{"formula": "WTaC2", "sg": "No. 25", "case": "biaxially strained by +2% in the (001) plane, cell otherwise fixed", "xc": "rSCAN", "calculated energy band gap [eV]": 0.00}
{"formula": "HfTi2CN2", "sg": "No. 156", "case": "(11-20)-plane biaxial strain: -3%", "xc": "GGA-PBE", "calculated energy band gap [eV]": 0.00}
{"formula": "WNb2Cr3N6", "sg": "No. 65", "case": "lattice parameters set to Ti3Nb2WN6 values", "xc": "GGA-PBE", "calculated energy band gap [eV]": 0.00}
{"formula": "alpha-tungstic oxide", "sg": "No. 129", "case": "(001)-plane biaxial strain: +1.6%", "xc": "HSE06@PBE", "calculated energy band gap [eV]": 2.18, "expt.": "WO3 (P21/c): band gap = 2.7 eV (n-type)"}
{"formula": "ZnSnO3", "sg": "R3c", "case": "-3.6% biaxial strain in the (0001) plane", "xc": "PBE0@PBE", "calculated energy band gap [eV]": 3.66, "expt.": "unstrained ZnSnO3 (R3c): band gap = 3.4 eV"}
{"formula": "Mo2S3Se", "sg": "P3m1", "case": "-3% biaxial strain in the (0001) plane", "xc": "PBE0@PBE", "calculated energy band gap [eV]": 1.91, "expt.": "Mo2S3Se (alloy, P63/mmc): optical gap = 1.79 eV (1 layer, photoluminescence)"}
{"formula": "Re3Te2Se2Br", "case": "isolated sheet, +1% in-plane biaxial strain", "xc": "revTPSS", "calculated energy band gap [eV]": 0.99}
{"formula": "Ti2NbN3", "sg": "Immm", "case": "+2.25% biaxial strain in the (001) plane", "xc": "rev-vdW-DF2", "calculated energy band gap [eV]": 0.00}
{"formula": "SnZrPb2O6", "sg": "No. 25", "xc": "r²SCAN", "calculated energy band gap [eV]": 2.77}
{"formula": "cubic trivanadium silicide", "case": "under 4 GPa pressure", "xc": "r²SCAN", "calculated energy band gap [eV]": 0.00, "expt.": "V3Si (Pm-3n) at ambient pressure: band gap = 0 eV (a metal, no gap)"}
{"formula": "Ga3B3N4P2", "sg": "No. 156", "xc": "LDA", "calculated energy band gap [eV]": 0.00}
{"formula": "Hf2SSe2Te", "case": "isolated sheet", "xc": "PBE+D3(BJ)", "calculated energy band gap [eV]": 0.00}
{"formula": "Al3PAs2", "sg": "No. 156", "case": "(0001)-plane biaxial strain: +2.4%", "xc": "GW (G₀W₀@PBE)", "calculated energy band gap [eV]": 1.87}
{"formula": "Pb6SiO8", "sg": "No. 186", "case": "lattice parameters set to Sn6SiO8 values", "xc": "GGA-PBEsol", "calculated energy band gap [eV]": 1.95}
{"formula": "Ni3Ir3GeSi2", "sg": "No. 174", "case": "biaxially strained by -2.25% in the (0001) plane, cell otherwise fixed", "xc": "GGA-PBE", "calculated energy band gap [eV]": 0.00}
{"formula": "hexagonal cadmium selenide", "xc": "PBE+rVV10L", "calculated energy band gap [eV]": 0.51, "expt.": "band gap = 1.8 eV (0 K)"}
{"formula": "wurtzite zinc(II) sulfide", "sg": "No. 186", "xc": "rev-vdW-DF2", "calculated energy band gap [eV]": 1.93, "expt.": "band gap = 3.91 eV (2H, 2 K, gap at Gamma)"}
{"formula": "PtZrS4", "sg": "No. 10", "case": "(100)-plane biaxial strain: +1.6%", "xc": "r2SCAN+D3(BJ)-ATM", "calculated energy band gap [eV]": 0.91}
{"formula": "spinel magnesium thioaluminate", "case": "biaxially strained by +1% in the (001) plane, cell otherwise fixed", "xc": "HSE", "calculated energy band gap [eV]": 3.46, "expt.": "unstrained MgAl2S4 (Pnma): band gap = 4.14 eV (single crystal, 300 K, optical energy gap)"}
{"formula": "TiO2 (titania)", "sg": "No. 227", "case": "biaxially strained by -2.25% in the (110) plane, cell otherwise fixed", "xc": "PBE0", "calculated energy band gap [eV]": 5.89, "expt.": "TiO2 (TiO2(B)): band gap = 3.0 eV (n-type)"}
{"formula": "ReNb2WS8", "sg": "No. 25", "xc": "rev-vdW-DF2", "calculated energy band gap [eV]": 0.00}
{"formula": "CuZn2GaSe4", "sg": "I-42m", "case": "on the lattice of CuCd2GaSe4", "xc": "PBEsol+D3(BJ)", "calculated energy band gap [eV]": 0.23}
{"formula": "YN (yttrium mononitride)", "sg": "No. 194", "case": "hexagonal wurtzite as starting point", "xc": "GGA-PBE", "calculated energy band gap [eV]": 0.73, "expt.": "YN (Fm-3m): band gap = 1.5 eV"}
{"formula": "LaScO3 (lanthanum scandate)", "sg": "No. 140", "xc": "GGA-PBE", "calculated energy band gap [eV]": 3.33, "expt.": "LaScO3 (Pnma): band gap = 6.0 eV (onset of optical conductivity)"}
{"formula": "NbAg2", "sg": "I4/mmm", "case": "at 9 GPa", "xc": "optB88-vdW", "calculated energy band gap [eV]": 0.00}
{"formula": "MnCdS2", "sg": "No. 8", "case": "under uniaxial strain of +2.4% in the [100] direction", "xc": "GGA-PBEsol", "calculated energy band gap [eV]": 0.41, "expt.": "unstrained Mn0.5Cd0.5S (alloy): optical gap = 2.24 eV (powder, direct-gap plot, (αhν)^2, diffuse reflectance Tauc plot)"}
{"formula": "Ge3Si3N8", "sg": "P-6", "case": "+3% biaxial strain in the (0001) plane", "xc": "GGA-PBEsol", "calculated energy band gap [eV]": 2.43}
{"formula": "TiCo", "sg": "Pm-3m", "case": "-4.5% biaxial strain in the (001) plane, other dimensions held", "xc": "GGA-PBEsol", "remark": "not the ground state", "calculated energy band gap [eV]": 0.00, "expt.": "unstrained TiCo (Pm-3m): band gap = 0 eV (a metal, no gap)"}
{"formula": "MgPbSSe", "sg": "No. 123", "xc": "HSEsol", "remark": "doubtful: so small a gap may close between the k-points", "calculated energy band gap [eV]": 0.04}
{"formula": "Zn2CdS3", "sg": "No. 156", "case": "under uniaxial strain of +3% in the [11-20] direction", "xc": "HSE06@PBE", "calculated energy band gap [eV]": 2.30}
{"formula": "NbTiO4", "sg": "No. 115", "xc": "LDA", "calculated energy band gap [eV]": 0.00}
{"formula": "cubic perovskite cesium cadmium fluoride", "case": "(111)-plane biaxial strain: +2%", "xc": "HSE06@PBE", "calculated energy band gap [eV]": 5.17}